Task: estimate the vdW-DF result for GeSc<sub>4</sub>Te<sub>7</sub> (P-3m1, trigonal).
Answer: electron effective mass 0.91 m0

Task: estimate the GGA-PBEsol result for rutile TiO<sub>2</sub> (P4<sub>2</sub>/mnm, tetragonal) (under biaxial strain of -3% in the (001) plane).
Answer: hole effective mass (harmonic mean over directions) 1.841 m0
In the lab, unstrained TiO2 (anatase, I41/amd) shows a hole mass of 0.8 m_e.

Q: What does revPBE give for Ba3ZrHf2O9 (P4/mmm) (-3% uniaxial strain along [001]) (remark: doubtful)?
A: The hole effective mass (harmonic mean over directions) is 1.171 m0.

Q: What does GGA-PBEsol give for a nanosheet of In<sub>2</sub>TeSe (in-plane ε<sub>xx</sub> = ε<sub>yy</sub> = +0.75%)?
A: The calculated VBM–CBM gap is 1.14 eV.

Q: What does GGA-PBEsol give for BeS2 (Cccm) (+1.5% biaxial strain in the (001) plane) (remark: without LO-TO splitting)?
A: The highest Γ-point phonon frequency is 746 cm⁻¹.

Q: What does PBE0@PBE give for ZnO (+1.8% shear deformation between [1-100] and [0001])?
A: The calculated VBM–CBM gap is 3.16 eV.
In the lab, unstrained ZnO (hexagonal, P63mc) shows a band gap of 3.3 eV.

Task: estimate the GW (G₀W₀@PBE) result for Ge<sub>2</sub>SSe (Pmc2<sub>1</sub>, orthorhombic) (under biaxial strain of +3% in the (001) plane).
Answer: calculated VBM–CBM gap 1.47 eV
When unstrained Ge2SSe (alloy, Pnma) is measured, the band gap is 1.38 eV (polarised absorption and photoreflectance).

Task: estimate the GGA-PBEsol result for Ge<sub>5</sub>SiN<sub>8</sub> (I-4, tetragonal) (-4.5% biaxial strain in (100), no Poisson relaxation).
Answer: calculated minimum direct band gap 3.022 eV

Task: estimate the GGA-PBEsol result for La<sub>2</sub>PbS<sub>4</sub> (I-42d, tetragonal).
Answer: mean atomic volume 23.3 Å^3/atom

Task: estimate the rev-vdW-DF2 result for a nanosheet of GeSb<sub>2</sub>S<sub>4</sub> (in-plane ε<sub>xx</sub> = ε<sub>yy</sub> = -0.5%).
Answer: energy relative to the unstrained structure 0.467 meV atom⁻¹ and average in-plane stress σ<sub>2D</sub> (+ tensile, − compressive) -0.671 N/m

Q: What does GLLB-SC give for NaLiNb<sub>2</sub>O<sub>6</sub> (R3, rhombohedral) (under biaxial strain of -2.4% in the (0001) plane)?
A: The hole effective mass (harmonic mean over directions) is 3.037 m0.

Q: What does r²SCAN give for ZrHfTa2Si2 (Amm2) (at 6 GPa)?
A: The electronic DOS in a window of about ±0.2 eV centered on the Fermi energy is 0.686 states/eV per atom.